calcium pyrotantalate (#227) was studied in revTPSS, where its volume equals 13.1 Å³ per atom. In the lab, it shows a volume of 12.67 Å³/atom (diffraction). TaMn3B4 (Pm) was studied in PBE, where its net moment equals 0.22 μB per atom. Within PBE, FeNi4 (#12) (+0.8% strain applied along the [100] axis) is found to have a net moment of 1.02 μB per atom. When unstrained Fe0.2Ni0.8 (alloy, Fm-3m) is measured, the saturation moment per atom is 1.06 μB (magnetization below 5 K). An isolated sheet of HfMoS4 (+2.25% in-plane biaxial strain) was studied in PET-OMat-S (machine-learned potential), where its energy relative to the unstrained cell equals 12.62 meV/atom and its mean in-plane stress, positive in tension equals 2.658 N/m. Within HSE06, an isolated sheet of indium(II) telluride (+0.5% in-plane biaxial strain) is found to have a theoretical smallest direct gap of 1.957 eV. Within r2SCAN, Ni2WSn (#225) is found to have a density of states within about 0.2 eV of the Fermi level of 1.010 states/eV per atom and a mean Fermi velocity of 2.911 10⁵ m/s. karrooite (magnesium dititanate) (+1% (001) biaxial strain) was studied in PBE, where its volume equals 11.8 Å³ per atom. In the lab, unstrained MgTi2O5 (Cmcm) shows a volume of 11.37 Å³/atom (diffraction). AlB4N3As2 (#8) was studied in GW (G₀W₀@PBEsol), where its theoretical smallest direct gap equals 2.008 eV.